Computed values

formula & space group & system & theory & result & experiment \\
\hline
Zr$_2$N$_2$Se & P6$_3$/mmc & - & HISS & computed minimum vertical band gap 2.959 eV & - \\
Fr2PoCl4Br2 & I4/mmm & (101) surface, 12.4 Å film & HSE06 hybrid DFT & computed minimum vertical band gap 4.063 eV & - \\
lead cadmium tin selenide (Pb$_2$CdSnSe$_4$) & R3m & (11$\bar{2}$0) face, 8.4 Å thick film & SG4 & computed minimum vertical band gap 1.072 eV & - \\
InGaBi2 & I-42d & (110) surface, 4.6 Å film & HSE06 hybrid DFT & computed minimum vertical band gap 1.495 eV & - \\
strontium calcium iodide (SrCaI$_4$) & P2/m & - & HISS+SOC & computed minimum vertical band gap 4.798 eV; direction-averaged hole mass m$_h$ (harmonic mean) 0.744 m_e & - \\
magnesium mercury zinc telluride (MgHgZn$_2$Te$_4$) & P3m1 & (11$\bar{2}$0) face, 4.4 Å thick film & HSE06 hybrid DFT & computed minimum vertical band gap 3.129 eV & - \\
beta-B$_2$O$_3$ & - & - & HSE06 hybrid DFT & computed minimum vertical band gap 10.84 eV & - \\
sodium mercury fluoride (Na$_2$HgF$_4$) & C2/m & (010) face, 5.1 Å thick film & HSE06 hybrid DFT & computed minimum vertical band gap 3.355 eV & - \\
In3Al2P3Sb2 & R3m & (11-20) surface, 4.2 Å film & HSEsol & computed minimum vertical band gap 2.295 eV & - \\
BaMgAsF & - & slab model of the (100) surface, about 11 Å thick, orientation given in the ordered crystal's axes, with bismuth in place of the outermost arsenic & HSE06 hybrid DFT & computed minimum vertical band gap 0.860 eV & - \\
Ag2GeS2Te & Imm2 & (010) surface, 11.9 Å film & PBEsol+D3(BJ) & computed minimum vertical band gap 0.183 eV & - \\
Ba2MgF6 & P-3m1 & - & GW (G0W0 from PBEsol) & computed minimum vertical band gap 10.70 eV & - \\
Na$_5$Cl$_4$Br & C2/m & (110) face, 7.6 Å thick film & HISS & computed minimum vertical band gap 6.135 eV & - \\
Ga2TeSe & C2/m & - & HSE06+D3(BJ) & computed minimum vertical band gap 1.361 eV; direction-averaged hole mass m$_h$ (harmonic mean) 0.315 m_e & GaTe0.5Se0.5 (alloy, monoclinic, C2/m): band gap 1.8 eV (nanostructure, photoluminescence) \\
yttrium scandium nitride (YSc$_2$N$_3$) & P4/nmm & - & r2SCAN meta-GGA & computed minimum vertical band gap 0.398 eV & - \\
RbHgF$_2$Br & P2$_1$/m & (110) face, 11.7 Å thick film & HISS & computed minimum vertical band gap 4.539 eV & - \\
cesium zinc arsenide (Cs$_4$ZnAs$_2$) & R$\bar{3}$m & (11$\bar{2}$0) face, 15.4 Å thick film & HSE06 hybrid DFT & computed minimum vertical band gap 0.964 eV & - \\
magnesium beryllium telluride (MgBe$_2$Te$_3$) & Cc & - & HSE06 hybrid DFT & computed minimum vertical band gap 3.089 eV & - \\
potassium mercury telluride (K$_2$HgTe$_2$) & C2/m & (010) face, 10.6 Å thick film & HSE06 hybrid DFT & computed minimum vertical band gap 2.526 eV & - \\
Ba4SbTe2Br & I4/mmm & (100) surface, 3.4 Å film & HSE06 hybrid DFT & computed minimum vertical band gap 1.413 eV & - \\
Cs$_2$PbCl$_2$At$_2$ & I4/mmm & (100) face, 8.5 Å thick film & HSE06 hybrid DFT & computed minimum vertical band gap 2.978 eV & - \\
magnesium lead selenide (MgPb$_4$Se$_5$) & C2/m & (100) face, 6.1 Å thick film & vdW-DF-C09 & computed minimum vertical band gap 1.102 eV & - \\
TlAsSe3 & P2_1, No. 4 & (100) face, 19.1-Å-thick slab & GGA-PBEsol & computed minimum vertical band gap 0.921 eV & - \\
cadmium tin oxide (CdSnO$_3$) & P2$_1$/m & - & r2SCAN meta-GGA & computed minimum vertical band gap 1.399 eV & CdSnO3 (Pnma): band gap 3.0 eV (powder) \\